Simulation summary

LDA predicts that antifluorite sodium selenide (-1% axial strain in the [001] direction) has a volume of 24.5 Å³ per atom. In the lab, unstrained Na2Se (Fm-3m) shows a volume of 26.31 Å³/atom (diffraction).